{"compound": "CaTe3 (calcium telluride)", "space_group": "P4/mmm", "method": "PBEsol", "⟨vF⟩ [10⁵ m/s]": 15.38}
{"compound": "Ru2PtNi intermetallic", "space_group": "P3m1", "system": "-1% biaxial strain in the (0001) plane", "method": "optB88-vdW", "⟨vF⟩ [10⁵ m/s]": 3.118, "E_strain [meV atom⁻¹]": 4.250, "mean in-plane stress σ∥ (positive = tensile) [GPa]": -5.049}
{"compound": "HgZrNSb", "space_group": "P3m1", "method": "PBE", "⟨vF⟩ [10⁵ m/s]": 2.654}
{"compound": "MnTe", "space_group": "P63/mmc", "system": "+3% biaxial strain in the (11-20) plane", "method": "PBE", "⟨vF⟩ [10⁵ m/s]": 3.295, "maximum site-projected spin moment [μ_B]": 3.895, "experiment": "MnTe (P63/mmc): ordered moment 4.62 μB (for Mn, at 2 K, by neutron diffraction, on a single crystal)"}